Within r2SCAN meta-GGA, Al2TaNbO8 in Cm is found to have a cell length a of 12.14 Å, a b of 3.773 Å, a lattice parameter c of 6.471 Å and a ∠(a, c) of the conventional cell of 107.7 degrees.
Within HSE06 hybrid DFT, Pb7S5Se2 in P-1 is found to have a cell length a of 4.262 Å, a b of 9.526 Å, a lattice parameter c of 10.44 Å, a mass per unit volume of 7.668 g/cm³, a nearest-neighbor distance averaged over all atoms of 2.995 Å and a min. internuclear distance of 2.975 Å.
Within r2SCAN meta-GGA, a Ge_Bi center in LaBiRu2O6 in R3 (1 in 4) is found to have a cell length a of 5.677 Å, a lattice parameter c of 13.16 Å, an average distance from the dopant site to its 6 nearest neighbors of 2.193 Å and an atomic volume change ΔΩ/Ω0 of -0.732 %.
Within HSE06 hybrid DFT, ZrHgS2 in R-3m is found to have a cell length a of 3.663 Å, a lattice parameter c of 28.69 Å, a mass per unit volume of 5.317 g/cm³, a nearest-neighbor distance averaged over all atoms of 2.836 Å and a min. internuclear distance of 2.560 Å.
Within DFT (PBEsol), GdCuGa3 in I4mm is found to have a cell length a of 4.099 Å, a lattice parameter c of 10.39 Å, a mass per unit volume of 8.178 g/cm³, a nearest-neighbor distance averaged over all atoms of 2.499 Å and a min. internuclear distance of 2.318 Å. In experiments on GdCuGa3 (I4mm), a = 4.119, c = 10.533 Å (293 K, diffraction).
Sb substituting for Sn (11-fold site) in LaRhSn5 in P4/mmm (1 in 20) was studied in r2SCAN meta-GGA (remark: doubtful: the cells may differ in a second way, such as a distortion that only some of them made, so their differences needn't come from the stated change), where its cell length a equals 4.695 Å, its lattice parameter c equals 7.947 Å, its average distance from the dopant site to its 11 nearest neighbors equals 3.278 Å and its atomic volume change ΔΩ/Ω0 equals 0.979 %.
EuFe2P2 in I4/mmm was studied in DFT (PBEsol), where its cell length a equals 3.784 Å, its lattice parameter c equals 9.963 Å, its mass per unit volume equals 7.581 g/cm³, its nearest-neighbor distance averaged over all atoms equals 2.349 Å and its min. internuclear distance equals 2.181 Å. Experimentally, it has a = 3.816, c = 11.248 Å (300 K, powder X-ray diffraction).
La substituting for Sr (site 3 of 3) in Sr5Au4Ge in P4/mmm (1 in 20) was studied in r2SCAN meta-GGA, where its cell length a equals 3.795 Å, its lattice parameter c equals 19.23 Å, its average distance from the dopant site to its 8 nearest neighbors equals 3.244 Å and its atomic volume change ΔΩ/Ω0 equals -0.310 %.
Within r2SCAN meta-GGA, molybdenum mononitride (MoN) in P3m1 is found to have a cell length a of 2.863 Å and a lattice parameter c of 2.838 Å.
A 2D slab of As3Se4 was studied in r2SCAN meta-GGA, where its cell length a equals 3.905 Å and its z_max − z_min of the atomic positions equals 9.351 Å.
Within r2SCAN meta-GGA, Cd5Zn3S7Te in Cm is found to have a cell length a of 14.23 Å, a b of 8.140 Å and a lattice parameter c of 6.651 Å.
Sc substituting for Sr in tetragonal SrTiO3 in I4/mcm (1 in 8) was studied in DFT (PBEsol), where its cell length a equals 5.456 Å, its lattice parameter c equals 7.777 Å, its average distance from the dopant site to its 12 nearest neighbors equals 2.661 Å and its atomic volume change ΔΩ/Ω0 equals -1.519 %.
Within DFT (PBEsol), a Sn_Ta center in cubic double perovskite strontium aluminum tantalate (1 in 4) is found to have a cell length a of 7.789 Å, an average distance from the dopant site to its 6 nearest neighbors of 2.032 Å and an atomic volume change ΔΩ/Ω0 of 0.753 %.
americium antimonide (AmSb) in R-3m was studied in DFT (PBEsol), where its cell length a equals 4.383 Å and its lattice parameter c equals 10.85 Å.
Within r2SCAN meta-GGA, TaVW4 in P4/mmm is found to have a cell length a of 3.155 Å, a lattice parameter c of 9.476 Å, a mass per unit volume of 17.03 g/cm³, a nearest-neighbor distance averaged over all atoms of 2.721 Å and a min. internuclear distance of 2.702 Å.
Within r2SCAN meta-GGA, Hg substituting for Cu (site 2 of 2) in Cu2I3 in Cc (1 in 12) is found to have a cell length a of 7.325 Å, a b of 12.73 Å, a lattice parameter c of 7.243 Å, an average distance from the dopant site to its 4 nearest neighbors of 2.827 Å and an atomic volume change ΔΩ/Ω0 of 2.886 %.
Bi substituting for Mn in MnFe2Al in I4/mmm (1 in 8) was studied in DFT (PBEsol), where its cell length a equals 4.003 Å, its lattice parameter c equals 5.653 Å, its average distance from the dopant site to its 8 nearest neighbors equals 2.528 Å and its atomic volume change ΔΩ/Ω0 equals 3.431 %.
Within r2SCAN meta-GGA, a P_Si center (next to 3 Ge and 1 Si) in Ge2Si in P-3m1 (1 in 12) is found to have a cell length a of 3.957 Å, a lattice parameter c of 19.28 Å, an average distance from the dopant site to its 4 nearest neighbors of 2.401 Å and an atomic volume change ΔΩ/Ω0 of -0.076 %.
A Sc_Ta center (site 1 of 2) in SrTa4O11 in P6_322 (1 in 8) was studied in r2SCAN meta-GGA, where its cell length a equals 6.306 Å, its lattice parameter c equals 12.46 Å, its average distance from the dopant site to its 6 nearest neighbors equals 2.103 Å and its atomic volume change ΔΩ/Ω0 equals 2.226 %.
AgTl3Te2 in P2_1/c was studied in r2SCAN meta-GGA, where its cell length a equals 11.22 Å, its b equals 7.653 Å, its lattice parameter c equals 9.910 Å and its ∠(a, c) of the conventional cell equals 116.1 degrees.
An As_P center (4-fold site) in LaCu4P3 in P4/mmm (1 in 12) was studied in r2SCAN meta-GGA, where its cell length a equals 3.886 Å, its lattice parameter c equals 8.428 Å, its average distance from the dopant site to its 4 nearest neighbors equals 2.450 Å and its atomic volume change ΔΩ/Ω0 equals 0.747 %.
Within r2SCAN meta-GGA, a Pb_Sn center in Na3Sn2F6Cl in R-3c (1 in 4) is found to have a cell length a of 5.719 Å, a lattice parameter c of 43.38 Å, an average distance from the dopant site to its 3 nearest neighbors of 2.200 Å and an atomic volume change ΔΩ/Ω0 of 0.807 %.
rubidium hexaiodopalladate (Rb2PdI6) in I4/m was studied in r2SCAN meta-GGA, where its cell length a equals 7.787 Å and its lattice parameter c equals 11.91 Å.
Within r2SCAN meta-GGA, Sc2Ni3Si in P6_3/mmc is found to have a cell length a of 4.967 Å and a lattice parameter c of 7.649 Å.
Ge substituting for In (site 2 of 5) in In5Al2P7 in P1 (1 in 10) was studied in r2SCAN meta-GGA, where its cell length a equals 4.082 Å, its b equals 7.066 Å, its lattice parameter c equals 12.20 Å, its average distance from the dopant site to its 4 nearest neighbors equals 2.434 Å and its atomic volume change ΔΩ/Ω0 equals -0.703 %.
Within r2SCAN meta-GGA, an In_Ga center in GaAl5 in P-6m2 (1 in 4) is found to have a cell length a of 2.852 Å, a lattice parameter c of 14.15 Å, an average distance from the dopant site to its 12 nearest neighbors of 2.919 Å and an atomic volume change ΔΩ/Ω0 of 2.456 %.
Zr4CSb2As in P-3m1 was studied in r2SCAN meta-GGA, where its cell length a equals 3.695 Å, its lattice parameter c equals 13.66 Å, its mass per unit volume equals 7.149 g/cm³, its nearest-neighbor distance averaged over all atoms equals 2.637 Å and its min. internuclear distance equals 2.437 Å.
A Se_Zn center in spinel zinc gallate (12.5% Se) was studied in HSE06 hybrid DFT, where its cell length a equals 8.385 Å, its average distance from the dopant site to its 4 nearest neighbors equals 2.179 Å and its atomic volume change ΔΩ/Ω0 equals 1.759 %.
Within r2SCAN meta-GGA, an I_Te center (site 5 of 6) in Cd3Zn5Te8 in Pmm2 (1 in 16) is found to have a cell length a of 4.446 Å, a b of 9.016 Å, a lattice parameter c of 12.58 Å, an average distance from the dopant site to its 4 nearest neighbors of 2.959 Å and an atomic volume change ΔΩ/Ω0 of 1.657 %.
Zr6ZnSb2 in P31m was studied in r2SCAN meta-GGA, where its cell length a equals 7.697 Å and its lattice parameter c equals 3.851 Å.
A Cu_Ni center (site 2 of 4) in Pt3PdNi4 in P4mm (25% Cu) was studied in DFT (PBEsol), where its cell length a equals 2.700 Å, its lattice parameter c equals 14.14 Å, its average distance from the dopant site to its 12 nearest neighbors equals 2.660 Å and its atomic volume change ΔΩ/Ω0 equals 0.857 %.
S substituting for Br (2-fold site) in Ag2PbBr4 in C2/m (1 in 16) was studied in r2SCAN meta-GGA, where its cell length a equals 13.16 Å, its b equals 4.494 Å, its lattice parameter c equals 7.522 Å, its average distance from the dopant site to its 2 nearest neighbors equals 2.396 Å and its atomic volume change ΔΩ/Ω0 equals -1.872 %.